Computed values

NiFe (space group P4/nmm) was studied in vdW-DF, where its net magnetization equals 1.6 μ_B/atom. When NiFe (alloy, Fm-3m) is measured, the saturation moment per atom is 1.64 μB (magnetic induction).
CrTaN2 (space group P4/mmm) was studied in DFT-PBE, where its net magnetization equals 0.6 μ_B/atom.
Within DFT-PBEsol, tetragonal InMn₂NaTe₄ (space group I4̄2m, #121) (+4.5% uniaxial strain along [110]) is found to have a net magnetization of 0.0 μ_B/atom.
Within DFT (LDA), cubic FeIr₃ (space group Pm3̄m, #221) (remark: doubtful) is found to have a net magnetization of 0.0 μ_B/atom.
rhombohedral CoNi (space group R3̄m, #166) was studied in DFT-r2SCAN, where its net magnetization equals 1.2 μ_B/atom. Experiment gives CoNi (alloy, Fm-3m) a saturation moment per atom of 1.235 μB (magnetic induction).
Within DFT-PBE, hexagonal Mn₂NiPtSb₂ (space group P6̄2m, #189) is found to have a net magnetization of 1.2 μ_B/atom.
tetragonal GdNaO₂ (space group I4₁/amd, #141) (+3% biaxial strain in the (001) plane, other dimensions held) was studied in LDA+U, where its net magnetization equals 1.8 μ_B/atom.
Within PW91, orthorhombic LiMnO₄Sn (space group Pmc2₁, #26) (spins alternating (001) planes) is found to have a net magnetization of 0.0 μ_B/atom.
Within DFT-PBEsol, rhombohedral Co₂Fe₃Pd₂ (space group R3m, #160) (-3.6% uniaxial strain along [0001]) is found to have a net magnetization of 1.7 μ_B/atom.
Within DFT-r2SCAN, orthorhombic F₃Ni₄S₅ (space group Imm2, #44) (remark: doubtful) is found to have a net magnetization of 0.2 μ_B/atom.
Within DFT-PBEsol, monoclinic CrO₂Pt (space group C2/m, #12) (+3.6% uniaxial strain along [001], other dimensions held) is found to have a net magnetization of 0.0 μ_B/atom.
hexagonal ReS₄Ti (space group P6̄m2, #187) (at 2 GPa) was studied in rev-vdW-DF2, where its net magnetization equals 0.1 μ_B/atom.
Within DFT-PBE, orthorhombic O₄TaV (space group Cmmm, #65) (-1% biaxial strain in the (100) plane) is found to have a net magnetization of 0.3 μ_B/atom.
hexagonal YMn₆Sn₆ (Y166) (space group P6/mmm, #191) (on the lattice of ZrMn6Sn6) was studied in optB88-vdW, where its net magnetization equals 0.9 μ_B/atom.
Within DFT-PBEsol, MnFe2Pd4Ni5 (space group P4mm) (-1.2% biaxial strain in the (110) plane) is found to have a net magnetization of 1.2 μ_B/atom.
Within DFT-r2SCAN, monoclinic BrGaMnSe₂ (space group P2/m, #10) (remark: not the ground state) is found to have a net magnetization of 1.0 μ_B/atom.